First-principles data

Formula & Space group & Method & Remark & Energy of formation [eV/atom] & experimental value \\
\hline
cubic AsCo$_{3}$ & Pm$\bar{3}$n & DFT (LDA) & doubtful: it includes the strain energy of another functional's geometry & 0.1 & - \\
Re3FePdNi3 & P4mm & SCAN+rVV10 & doubtful: it includes the strain energy of another functional's geometry & 0.1 & - \\
tetragonal BiSbW & I4/mmm & rev-vdW-DF2 & - & 0.2 & - \\
trigonal CHf$_{4}$Mg$_{2}$N & P$\bar{3}$m1 & DFT (r2SCAN) & - & -0.8 & - \\
cubic Cl$_{6}$Cs$_{2}$Np & Fm$\bar{3}$m & DFT-PBEsol & - & -1.9 & Cl6Cs2Np (P-3m1): formation enthalpy -1960 kJ/mol (298 K, solution calorimetry in hydrochloric acid) \\
rhombohedral GaNV$_{6}$ & R$\bar{3}$ & DFT (LDA) & doubtful: it includes the strain energy of another functional's geometry & -0.5 & - \\
tetragonal CuFe$_{2}$Ni$_{9}$ & P4/mmm & PET-OMat-S (machine-learned potential) & - & -0.1 & - \\
orthorhombic Ga$_{4}$Zr$_{3}$ & Immm & DFT (r2SCAN) & - & -0.7 & - \\
Zn2Pb2GeO8 & C2/m & DFT-PBEsol & - & -1.2 & - \\
Sn3N4 & Pnma & MACE-MPA-0 (machine-learned potential) & - & 0.3 & - \\
triclinic NaO$_{4}$S & P$\bar{1}$ & MACE-MPA-0 (machine-learned potential) & - & -1.6 & - \\
tetragonal TaTi$_{4}$W$_{5}$ & P4/mmm & DFT (LDA) & - & 0.0 & - \\
hexagonal B$_{2}$GeNb$_{4}$Se & P$\bar{6}$m2 & DFT (r2SCAN) & - & -0.7 & - \\
rhombohedral BaGaLiPd & R3m & SevenNet-0 (machine-learned potential) & - & -0.6 & - \\
hexagonal Ge$_{6}$Ni$_{6}$Zr & P6/mmm & MACE-MPA-0 (machine-learned potential) & - & -0.4 & - \\
orthorhombic AlGaN$_{2}$Ti$_{6}$ & Amm2 & DFT (LDA) & doubtful: it includes the strain energy of another functional's geometry & -1.3 & - \\
cubic AlHf$_{3}$ & Pm$\bar{3}$n & DFT-PBEsol & - & -0.2 & - \\
Nb5Mo3 & P4/mmm & SOGGA & - & -0.1 & - \\
tetragonal AuInSnTe$_{4}$ & I$\bar{4}$ & MACE-MPA-0 (machine-learned potential) & - & -0.2 & - \\
trigonal Pt$_{2}$Se$_{6}$V & P$\bar{3}$m1 & TM & doubtful: it includes the strain energy of another functional's geometry & -0.5 & - \\
orthorhombic Ag$_{2}$Te$_{3}$Ti & Cmc2$_{1}$ & DFT (r2SCAN) & doubtful: it includes the strain energy of another functional's geometry & -0.3 & - \\
tetragonal ordered In$_{0.5}$Al$_{0.5}$Te & I4/mcm & DFT-PBEsol & - & -0.3 & - \\
AgPd3Au2Sn8 & Pm & DFT (r2SCAN) & - & -0.2 & - \\
tetragonal AlCu$_{4}$ & I4/m & AM05 & doubtful: it includes the strain energy of another functional's geometry & -0.2 & - \\